Calculated properties

Formula & Symmetry & System & measured & Functional & Remark & Result \\
\hline
Cd3Mg3S2Se4 & P3m1 & -3% uniaxial strain along [11-20] & - & HSE06 & - & calculated energy band gap 2.1 eV \\
tetragonal Pd3Ni3GeSi5 & P4mm, tetragonal & - & - & HSE06 & - & calculated energy band gap 0.0 eV \\
rhombohedral MgTiH6 & R-3, rhombohedral & - & - & HSE06 & - & calculated energy band gap 0.0 eV \\
tetragonal Hf3VCo4 & P4/mmm, tetragonal & +2% biaxial (001) strain at constant perpendicular cell length & - & HISS & - & near-Fermi-level density of states (DOS, window half-width ≈ 0.2 eV) 0.239 states/eV per atom; spin polarisation of the electronic states near the Fermi level 77.04 %; maximum local spin moment 1.705 Bohr magnetons \\
RuPdSi & P4/nmm & - & - & HSE06 & - & near-Fermi-level density of states (DOS, window half-width ≈ 0.2 eV) 0.526 states/eV per atom \\
triclinic ordered AgBS1.5Se0.5 & P1, triclinic & P1 configuration, 42% heteroatomic pairs & - & SCAN & doubtful: it includes the strain energy of another functional's geometry & total energy with respect to the C2 configuration with 46% unlike-atom pairs 2.572 meV atom⁻¹ \\
orthorhombic ordered Hf2.5Zr0.5ZnO & Amm2, orthorhombic & pressurized to 8 GPa & - & HSE06 & - & near-Fermi-level density of states (DOS, window half-width ≈ 0.2 eV) 0.384 states/eV per atom \\
cubic RuNiPtGa & F-43m, cubic & - & - & WC & - & near-Fermi-level density of states (DOS, window half-width ≈ 0.2 eV) 1.453 states/eV per atom; ⟨v_F⟩ 1.662 10⁵ m/s \\
orthorhombic InGaAl2N3P & Ima2, orthorhombic & - & - & HSE06 & doubtful: it includes the strain energy of another functional's geometry & energy relative to the ordered Cm structure 13.37 meV atom⁻¹ \\
tetragonal IrPd2 & I4/mmm, tetragonal & - & - & PBEsol & - & near-Fermi-level density of states (DOS, window half-width ≈ 0.2 eV) 1.773 states/eV per atom; ⟨v_F⟩ 3.225 10⁵ m/s \\
tetragonal carbon disulfide & P42/mnm, tetragonal & - & - & r2SCAN+D3(BJ) & - & elastic stiffness coefficient c33 8.52 GPa; elastic stiffness coefficient c44 3.48 GPa \\
TaMo6 & Fmmm & - & - & r2SCAN+SOC & - & near-Fermi-level density of states (DOS, window half-width ≈ 0.2 eV) 0.473 states/eV per atom \\
hexagonal TiPdNiAl & P-6m2, hexagonal & ε_biax = +1% in the (10-10) plane & - & r2SCAN & - & cell volume per atom 15 Å³ per atom \\
monoclinic Ag2ZnSiSe2Te2 & C2, monoclinic & - & - & PET-OMat-S (machine-learned potential) & - & formation enthalpy -0.3 eV per atom \\
tetragonal MgCoNi2B & P4/mmm, tetragonal & - & - & LDA & - & bulk modulus K 190 GPa \\
CdI2-type tin diselenide & - & ε_biax = -0.75% in the (10-10) plane & unstrained SnSe2 (P-3m1): smallest direct gap 1.62 eV (optical measurement) & HSE06+D3 & - & calculated minimum direct band gap 1.917 eV; hole conductivity effective mass (directional harmonic mean) 0.411 m0; strain energy E_s 0.264 meV atom⁻¹; average in-plane stress (tensile positive) -0.497 GPa \\
Pb5CdSn2Te8 & Cm & - & - & r2SCAN & - & avg. NN distance at the Te site (6 neighbors) 3.222 angstrom \\
rhombohedral ordered Sn0.8Ge0.2Te & R-3m, rhombohedral & - & Sn0.8Ge0.2Te (alloy, Fm-3m): bulk modulus 36.89 GPa (diamond-anvil synchrotron X-ray diffraction at room temperature) & PBEsol & - & bulk modulus K 49 GPa \\
monoclinic KTlO & C2/m, monoclinic & -3.6% uniaxial strain parallel to [010] & - & GW (G0W0 from HSE06) & - & calculated energy band gap 2.4 eV \\
cubic TiTaFeCo & F-43m, cubic & - & - & r2SCAN & - & formation enthalpy -0.2 eV per atom \\
hexagonal BiTeF & P63mc, hexagonal & - & - & PET-MAD-S 1.6+D3(BJ) (machine-learned potential) & - & elastic stiffness coefficient c44 3.40 GPa; Poisson's ratio (Voigt–Reuss–Hill average) 0.351 \\
orthorhombic Mg2Pt4B & Cmmm, orthorhombic & ε_biax = -1% in the (001) plane & - & HSE03 & doubtful: differences from other cells or methods may come from unequal k-meshes, smearings or other settings & near-Fermi-level density of states (DOS, window half-width ≈ 0.2 eV) 0.233 states/eV per atom \\
tetragonal Y2Co5P2 & P4/mmm, tetragonal & ε_biax = -3% in the (001) plane & - & PBEsol & - & lattice strain perpendicular to the (001) planes 3.008 % \\
TaNb3As4Se4 & C2 & at 2.5 GPa & - & HSE06 & - & calculated energy band gap 0.0 eV \\
L12 CrPt3 & Pm-3m & +3% biaxial strain in the (110) plane & - & PBEsol & - & orbital magnetic moment of the most magnetic element 0.177 Bohr magnetons; strain energy E_s 35.44 meV atom⁻¹; average in-plane stress (tensile positive) 12.84 GPa \\
tetragonal LiBaAgHfS4 & P-42c, tetragonal & - & - & LDA & - & calculated energy band gap 1.6 eV \\
MgLa4Ag2Zn & R-3m & - & - & r2SCAN & - & bulk modulus K 47 GPa \\
trigonal SnMo2S2Se4 & P3m1, trigonal & - & - & r2SCAN+rVV10 & - & near-Fermi-level density of states (DOS, window half-width ≈ 0.2 eV) 0.254 states/eV per atom \\
alpha-AgGaO2 & R-3m & +1.6% uniaxial strain along [0001] & - & PBEsol & doubtful & hole conductivity effective mass (directional harmonic mean) 0.658 m0 \\
cubic CaFe3O4 & Pm-3m, cubic & 120-degree spin ordering & - & PBEsol & - & average nearest-neighbor distance 2.188 angstrom \\
Ga4In4P5As3 & Pmm2 & - & - & r2SCAN & - & hole conductivity effective mass (directional harmonic mean) 0.154 m0 \\
TiPt3Ag2 & Cmmm & - & - & HSE06 & - & softest optical mode frequency at q = 0 (negative if unstable) 77.83 cm-1 \\